DFT (PBE) predicts that beta-Si3N4 has a volume per atom of 10.6 Å³/atom. When it is measured, the volume is 10.40 Å³/atom (295 K, diffraction).